- Ba4Cd2BiAs3 (Cm, #8): r2SCAN+SOC alloy formation enthalpy from the Cmc21 parent compounds Ba2CdBi2 and Ba2CdAs2 8.533 meV atom⁻¹
- In2Ga2BAs5 (I-4m2, #119), +1.5% uniaxial strain along [110]: HISS volume 22.6 Å³/atom
- La3FeSb (P4mm, #99): optB88-vdW volume 28.8 Å³/atom
- LaAu2Si2 (I4/mmm, #139): MS0 volume 19.1 Å³/atom; vs measured: volume = 19.15 Å³/atom (diffraction)